Calculated properties

When GeSi3 in R-3 is calculated with SG4, the cell volume per atom is 18.3 A^3/atom. We ran DFT (r2SCAN) on Cu2 In1 Mg3 in P4/mmm, tetragonal and found that its cell volume per atom is 17.7 A^3/atom. Experimentally, SrZrO3 (Pnma) has a volume of 13.79 Å³/atom (diffraction). When strontium zirconate (SrZrO3) in R-3c, rhombohedral is calculated with DFT-PBEsol, the cell volume per atom is 13.8 A^3/atom. When Si4 Ta1 Ti1 in C2/m, monoclinic is calculated with SG4, the cell volume per atom is 14.2 A^3/atom. In experiments on K2 O3 Pb2 (I213), the volume is 21.31 Å³/atom (diffraction). We ran r2SCAN+rVV10 on K2 O3 Pb2 in I213, cubic and found that its cell volume per atom is 20.8 A^3/atom. When cubic perovskite cesium calcium bromide is calculated with AM05, the cell volume per atom is 37.3 A^3/atom. When Al1 B1 Ga2 N4 in P-42m, tetragonal is calculated with DFT-PBEsol, the cell volume per atom is 9.6 A^3/atom. We ran hybrid DFT (HSE06) on Cd1 In2 Sr3 in P4/mmm, tetragonal and found that its cell volume per atom is 33.8 A^3/atom. We ran DFT (r2SCAN) on CaSr4Se3S2 in Cm and found that its cell volume per atom is 28.7 A^3/atom. We ran DFT-PBEsol on Nb1 Se4 Y1 in C2/c, monoclinic (-2% isotropic strain within the (010) plane) and found that its cell volume per atom is 23.4 A^3/atom. We ran DFT (r2SCAN) on Ag1 W5 in Cmmm, orthorhombic (-1% isotropic strain within the (001) plane) and found that its cell volume per atom is 16.0 A^3/atom. When W2GaC in P63/mmc is calculated with hybrid DFT (HSE06), the cell volume per atom is 13.2 A^3/atom. When Cu2 Sb1 Sn1 in R-3m, rhombohedral is calculated with MS-PBEl, the cell volume per atom is 19.2 A^3/atom. We ran r2SCAN+rVV10 on Hf2 S2 Se1 Te1 in P3m1, trigonal and found that its cell volume per atom is 25.1 A^3/atom. We ran DFT (r2SCAN) on Ru2Al3 in I4/mmm (-1% uniaxial strain along [100]) and found that its cell volume per atom is 13.5 A^3/atom. We ran PET-OMAD-S (machine-learned potential) on In2GaN3 in Imm2 and found that its cell volume per atom is 14.0 A^3/atom.